Task: estimate the r2SCAN+D4+SOC result for a freestanding sheet of AlAsSiS in P3m1 (thickness of 2 layers) (remark: doubtful).
Answer: VBM depth below vacuum 5.92 eV

Q: What does PBEsol give for a (10-10) thin film of Sc3Ir2In3 (film thickness ~13 Å, plane indexed on the ordered lattice)?
A: The vacuum work function is 3.54 eV.

Task: estimate the PBEsol result for FeNiTi2O6 in R3.
Answer: reflectance at 589 nm 27.49 %, refractive index at 589 nm 3.088, k (589 nm) 0.570 and refractive index at 193 nm 1.679

Q: What does r2SCAN give for NaZr2AsTe2 in R-3m?
A: The theoretical bandgap is 0.00 eV.

Task: estimate the HSE06 result for the (100) facet of Ti6Ni2N in C2/m (15.1 Å thick layer) (remark: doubtful: the k-mesh, or the interpolation on it, may be too coarse).
Answer: density of states N(E) averaged over approximately E_F ± 0.2 eV 0.547 states/eV per atom

Task: estimate the HISS+SOC result for the (11-20) facet of IrF3 in R-3c (7.4 Å thick layer).
Answer: VBM depth below vacuum 8.54 eV

Q: What does HSE06 give for the (100) surface of CaNi2P4 in Fddd (6.4 Å film)?
A: The density of states N(E) averaged over approximately E_F ± 0.2 eV is 0.320 states/eV per atom.

Q: What does r2SCAN+rVV10 give for an oxygen dopant on a nitrogen site (ON) in CrNbCN in P4/mmm (sublattice concentration 1/8)?
A: The density of states N(E) averaged over approximately E_F ± 0.4 eV is 0.346 states/eV per atom, the net spin magnetisation per cell is 0.000 Bohr magnetons and the highest spin moment of any atom is 2.708 Bohr magnetons.

Q: What does PBEsol give for a zirconium dopant on a tantalum site (ZrTa) in Ti3TaC2N2 in R-3m (sublattice concentration 1/4)?
A: The density of states N(E) averaged over approximately E_F ± 0.4 eV is 0.353 states/eV per atom.

Q: What does r2SCAN give for the (100) facet of HfNbAg in P4/nmm (6.8 Å thick layer)?
A: The density of states N(E) averaged over approximately E_F ± 0.2 eV is 1.020 states/eV per atom.

Q: What does HSE06 give for a neutral Ti interstitial in Ti4CuSi4 in C2/m (27-atom cell)?
A: The density of states N(E) averaged over approximately E_F ± 0.4 eV is 0.360 states/eV per atom.

Q: What does PET-MAD-S 1.6+D3(BJ) (machine-learned potential) give for the (100) facet of Al2BP2As in I-4m2 (9.1 Å thick layer)?
A: The surface formation energy is 1.04 J/m2.

Q: What does LDA give for the (010) facet of KCN in Cc (8.7 Å thick layer) (remark: doubtful: it includes the strain energy of another functional's geometry)?
A: The surface formation energy is 0.28 J/m2.

Q: What does PBEsol give for a tellurium dopant on a copper site (TeCu) (site 2 of 2) in Cu3SbSe4 in I-42m (sublattice concentration 1/12)?
A: The density of states N(E) averaged over approximately E_F ± 0.4 eV is 0.461 states/eV per atom.

Task: estimate the HISS result for a vanadium dopant on a hafnium site in HfAt4 in P-1 (sublattice concentration 1/6) (remark: doubtful).
Answer: theoretical maximum bandgap in the neighbourhood of the Fermi energy 1.602 eV

Task: estimate the r2SCAN+rVV10 result for a neutral Co vacancy in CoPd6Zn in P4/mmm (32-atom cell).
Answer: density of states N(E) averaged over approximately E_F ± 0.4 eV 0.896 states/eV per atom, spin polarization near the Fermi level -21.02 %, net spin magnetisation per cell 11.08 Bohr magnetons and highest spin moment of any atom 2.310 Bohr magnetons

Task: estimate the HSE06 result for a neutral vacant cadmium site (VCd) in SrPbCdO2Cl2 in Cm (28-atom cell, μ_i = μ_i(pure element)) (remark: doubtful: it includes the strain energy of another functional's geometry).
Answer: defect formation energy 4.64 eV

Q: What does r2SCAN+SOC give for a neutral vacant molybdenum site (VMo) (next to 4 Mo and 4 Ta) in Ta2Mo3 in R-3m (Ta-rich limit, 35-atom supercell) (remark: doubtful: it includes the strain energy of another functional's geometry)?
A: The defect formation energy is 3.95 eV.

Task: estimate the LDA result for the (100) facet of NaCa3Bi2H in Immm (4.6 Å thick layer).
Answer: VBM depth below vacuum 3.33 eV

Q: What does rMS-RPBEl give for a ruthenium dopant on a rhodium site (RuRh) in Rh4GaAl3 in P4/mmm (sublattice concentration 1/16)?
A: The density of states N(E) averaged over approximately E_F ± 0.4 eV is 0.263 states/eV per atom.

Task: estimate the PBEsol result for ScCuGa2 in Cmcm.
Answer: volume per atom 15.6 Å³/atom

Q: What does r2SCAN give for neutral silicon on the molybdenum site (SiMo) in Ta3MoSi2 in Fmm2 (36 atoms/cell)?
A: The average outward movement of the atoms coordinating the defect site is -0.006 Å and the maximum displacement of a host atom from its unrelaxed position is 0.088 Å.

Task: estimate the M06-SX result for a vanadium dopant on a titanium site in Gd2Ti2O7 pyrochlore (sublattice concentration 1/8).
Answer: theoretical E_gap (HOMO-LUMO) 3.672 eV, net spin magnetisation per cell 57 Bohr magnetons and highest spin moment of any atom 6.887 Bohr magnetons

Task: estimate the r2SCAN result for the (100) facet of Ni3GeSe4 in I-42m (5.4 Å thick layer).
Answer: theoretical bandgap 0.00 eV

Q: What does r2SCAN give for a germanium dopant on a silicon site (GeSi) (site 5 of 5) in CoPtNi2Si5 in P3m1 (sublattice concentration 1/20)?
A: The lattice parameter along the a axis is 3.739 Å, the unit-cell parameter c is 9.954 Å, the average of the 4 shortest interatomic distances from the doping site is 2.351 Å and the per-atom volume change ΔV/V_0 is 0.735 %.

Task: estimate the rVV10 result for a freestanding sheet of TaSn2PtSe8 in Pm (thickness 1 layer).
Answer: density of states N(E) averaged over approximately E_F ± 0.2 eV 0.219 states/eV per atom

Q: What does r2SCAN give for a neutral vacant silver site (VAg) in RuAgCuO4 in Imma (28 atoms/cell)?
A: The density of states N(E) averaged over approximately E_F ± 0.4 eV is 0.343 states/eV per atom, the spin polarization near the Fermi level is 10.80 %, the net spin magnetisation per cell is 7.911 Bohr magnetons and the highest spin moment of any atom is 1.521 Bohr magnetons.

Task: estimate the TASK result for the (110) surface of BSi2As in I-42d (7.2 Å film).
Answer: theoretical bandgap 0.00 eV

Q: What does r2SCAN give for the (10-10) facet of Ti3Ni3GeSi2 in P-62m (15.8 Å thick layer)?
A: The density of states N(E) averaged over approximately E_F ± 0.2 eV is 0.636 states/eV per atom.

Q: What does PBE0 give for Y substituting for La in monoclinic LaTaO4 in P21/c (12.5% Y)?
A: The theoretical maximum bandgap in the neighbourhood of the Fermi energy is 5.852 eV and the theoretical E_gap (HOMO-LUMO) is 5.852 eV.

Task: estimate the HSE06 result for the (100) facet of Mg2C3 in C2/m (14.0 Å thick layer).
Answer: surface formation energy 1.74 J/m2

Task: estimate the rev-vdW-DF2 result for tolbachite (CuCl2).
Answer: density of states N(E) averaged over approximately E_F ± 0.2 eV 0.429 states/eV per atom, average electron speed at the Fermi level 1.681 10⁵ m/s, spin polarization near the Fermi level -6.85 % and highest spin moment of any atom 0.450 Bohr magnetons
In the lab, it shows an ordered moment of 0.5 μB (for Cu, at 2 K, by neutron diffraction, on a powder).